Calculated properties

I4STl6 [P4/mnc]
functional: r2SCAN+D3
length of lattice vector a: 9.185 Å
unit cell dimension c: 9.682 Å
expt.: a = 9.176, c = 9.588 Å (293 K, diffraction)

BrInSb2Se4 [C2/m]
functional: vdW-DF3-opt2
length of lattice vector a: 20.828 Å
unit-cell parameter b: 4.033 Å
unit cell dimension c: 11.928 Å
interaxial angle β: 118.60 deg
expt.: a = 20.772, b = 4.002, c = 11.939 Å (293 K, X-ray diffraction, on the paper's own axes)